DFT results

- 4H-Ag [P63/mmc], (0001) surface, 4.7 Å film: PBE (remark: doubtful: it includes the strain energy of another functional's geometry) surface energy per unit area 0.68 J/m² [experimental value: Ag (Fm-3m): mean surface energy = 1.14 J/m² (crystal-vapour)]
- SbScSe₂Te [#160]: PBE+D3(BJ) mean atomic volume 26.2 Å³ per atom
- C [#69], substitutional B impurity, 1 out of 64: optB88-vdW (remark: doubtful: it includes the strain energy of another functional's geometry) ΔE_sub 0.76 eV
- Al2CTe [R3m], (11-20) surface, 3.6 Å film: PBEsol electron affinity (EA) 3.61 eV
- anatase HfO₂ [#141], (110) surface plane, film thickness 5.7 Å: AM05 ionization potential (IP) 6.62 eV
- MoGeSi [#107], (110) surface plane, film thickness 6.8 Å: LDA surface energy per unit area 2.24 J/m²
- B2 NiMn [Pm-3m], (110) surface, 6.1 Å film: PBE magnetization M 2.15 Bohr magnetons per atom
- LaY₃Ta₂Nb₂O₁₆ [#5]: PBEsol formation enthalpy -3.29 eV per atom
- Ag₂Na₂Cl₃Br [#25], neutral Cl-on-Br antisite, 32-atom supercell, +2.4% in-plane biaxial strain, (001)-oriented in the ordered crystal's frame, pure-element reservoirs: LDA (remark: doubtful: it includes the strain energy of another functional's geometry) defect formation enthalpy ΔHf -0.05 eV
- SnGeSb4Te8 [C2/m], sheet, 1 layer: rev-vdW-DF2 electron affinity (EA) 4.38 eV
- In₂Al₈P₅SbAs₄ [#8]: PBE CBM effective mass 0.35 m_e
- baddeleyite (ZrO₂): PBE theoretical electronic band gap 3.63 eV [experimental value: band gap = 5.5 eV]
- Z-phase NbCrN, (100) surface plane, film thickness 6.0 Å: LDA work function φ 4.21 eV
- In₅P₄As [#160]: LDA compression modulus 69 GPa
- Hf₂CN [#166]: PBEsol lattice constant a 3.218 Å, c 15.77 Å
- anatase TiO2 [I41/amd], (110) surface, 5.4 Å film: WC ionization potential (IP) 7.27 eV [experimental value: TiO2 (anatase, I41/amd): ionisation energy = 7.3 eV (valence band maximum relative to vacuum)]
- 6R-CaGe₂ [#166], (11-20) surface plane, film thickness 8.0 Å: PBEsol surface energy per unit area 0.87 J/m²
- Sr₂MnO₄ [#139], neutral vacancy on the O sublattice (next to 1 Mn), 28 atoms/cell: r²SCAN (remark: doubtful: the moment doesn't fit the electron count, so bands are partly filled on this k-mesh) net spin magnetisation per cell 0.666 Bohr magnetons, largest single-site spin moment (m_max) 3.522 Bohr magnetons
- Ba₂SrHf₂TiO₉ [#65]: r²SCAN theoretical electronic band gap 2.96 eV
- LiSrSbS₃ [#14], (010) surface plane, film thickness 12.4 Å: PBE theoretical minimum direct band gap 1.107 eV
- Ir₆Pt [#71], Co-for-Pt substitution, 25% Co-doped: PBEsol average DOS within approximately ±0.4 eV of the Fermi level 1.018 states/eV per atom, DOS spin polarization near EF -0.97 %, largest single-site spin moment (m_max) 1.392 Bohr magnetons
- Mg₂ZnO₃ [#11]: rigid-ion Morse (force field) mean atomic volume 9.4 Å³ per atom
- Ca₄AsSbO [#107], (100) surface plane, film thickness 9.1 Å: PBE theoretical electronic band gap 0.38 eV
- Na₃LiAgCl₃Br₂ [#44]: PBEsol mean atomic volume 21.9 Å³ per atom
- W₂SSe₃ [#187], Te-for-Se substitution (site 3 of 3), 1 out of 18: HSE06@PBE theoretical occupied-unoccupied gap 0.953 eV
- Hf₂Ti₂VN₅ [#44]: PBEsol average DOS within approximately ±0.4 eV of the Fermi level 0.501 states/eV per atom, DOS spin polarization near EF 5.89 %
- TiSnSeS₃, atomically thin sheet: PBE ΔE_mix vs. isostructural 2D TiSnS₄ and 2D TiSnSe₄ -3.449 meV/atom
- ω-Zr, (0001) surface plane, film thickness 8.3 Å: rVV10 (remark: doubtful: it includes the strain energy of another functional's geometry) surface energy per unit area 2.22 J/m² [experimental value: Zr (α (hcp), P63/mmc): mean surface energy = 1.9 J/m²]
- YTeCl [#186], (11-20) surface plane, film thickness 8.5 Å: PBEsol electron affinity (EA) 3.58 eV
- clinopyroxene MgGeO₃, (001) surface plane, film thickness 5.1 Å: HSE06@PBE electron affinity (EA) 3.29 eV
- Sb2Te3 [R-3m], sheet, 2 layers: PBEsol+D3(BJ) ionization potential (IP) 4.54 eV
- Li₃PS₄ [#121], (100) surface plane, film thickness 13.9 Å: PW91 (remark: doubtful: it includes the strain energy of another functional's geometry) surface energy per unit area 0.52 J/m²